First-principles data

Calculations on Fe9Pt2Ni (space group P4/mmm) with LDA yield a DOS within ~0.4 eV of E_F of 1.126 states/eV per atom, a DOS spin polarization near E_F of -42.89 % and a maximum local spin moment of 2.736 μ_B.
Calculations on Li4H3O3Br (space group P21/m) with GGA-PBE yield a lattice parameter a of 5.458 Å, a b of 7.630 Å, a lattice constant c of 6.552 Å, a density ρ of 1.936 g/cc, an average nearest-neighbor distance of 1.475 Å and a lattice angle β of the conventional cell of 93.84 deg. In experiments on Li4H3O3Br (phase not stated), the density is 1.85 g/cm³ (solid close to the peritectic temperature of 289 C).
With GGA-PBEsol, we obtain for ScGaN2 (space group P-4m2) a density ρ of 4.625 g/cc, an average nearest-neighbor distance of 2.005 Å, a lattice parameter a of 3.310 Å, a lattice constant c of 4.676 Å and an avg. NN distance at the Sc site (4 neighbors) of 2.071 Å.
With GGA-PBEsol, we obtain for Li2PbZrSe4 (space group Pmm2) (pressure: 2 GPa) a V/N of 21.7 Å³/atom.
Calculations on chalcopyrite CuGaSe2 (space group I-42d) with MACE-MPA-0 (machine-learned potential) yield a V/N of 22.7 Å³/atom. Experiment gives it a volume of 21.76 Å³/atom (293 K, diffraction).
With GGA-PBE, we obtain for CdZnO2 (space group Pmn21) (Pm configuration, 50% heteroatomic pairs) (remark: doubtful: the gap is so narrow that the bands may be crossed or inverted) a theoretical energy gap of 0.14 eV.
With GGA-PBE, we obtain for GaAl3P2Sb2 (space group P-4m2) (remark: doubtful) a total (electronic + ionic) dielectric constant of 13.9.
Calculations on MoNbRu2 (space group P4/mmm) with PET-MAD-S 1.6 (machine-learned potential) yield an elastic stiffness c11 of 245.3 GPa, an elastic stiffness c12 of 246.1 GPa, an elastic stiffness c13 of 177.1 GPa, an elastic stiffness c33 of 311.0 GPa and an elastic stiffness c44 of 37.38 GPa.
With GGA-PBEsol, we obtain for V5B2Si (space group I4/mcm) a V/N of 11.0 Å³/atom. In experiments on V5B2Si (I4/mcm), the volume is 11.38 Å³/atom (diffraction).
With r²SCAN, we obtain for Li2TaNbO6 (space group R-3) (pressure: 7.5 GPa) an average electron effective mass of 0.67 m_0.
Calculations on MgZnSiGeO6 (space group R3) (-1.5% biaxial strain in the (0001) plane) with PET-OMat-S+D3(BJ) (machine-learned potential) yield a ΔE vs. the undeformed cell of 6.627 meV per atom and an average in-plane normal stress (+ tensile, − compressive) of -7.609 GPa.
With PET-OMat-S+D3(BJ) (machine-learned potential), we obtain for InSbSe2Te (space group R3m) an elastic stiffness c44 of 7.28 GPa.
With PET-OMat-S (machine-learned potential), we obtain for Li3FeN2 (space group Ibam) (+1% uniaxial strain along [010], other dimensions held) a ΔE vs. the undeformed cell of 0.607 meV per atom and a uniaxial normal stress (compression negative) of 2.138 GPa.
Calculations on Sr2Fe2OS2F2 (space group I4/mmm) (-1% [100] uniaxial strain) with GGA-PBE (remark: doubtful) yield a DOS spin polarization near E_F of -42.10 %.
Calculations on a 2D sheet of SnSSe with HSE06@PBE (remark: doubtful) yield an E_vac − E_CBM of 5.23 eV.
Calculations on a sheet of MoSe2 with GGA-PBEsol yield a lattice parameter a of 3.268 Å, an average nearest-neighbor distance of 2.516 Å and a thickness t measured between outermost atomic centres of 3.327 Å.